We ran DFT (r2SCAN) on B20 manganese monosilicide in P2₁3 and found that its V/N is 12 A^3/atom. As measured, it has a volume of 11.84 Å³/atom (diffraction).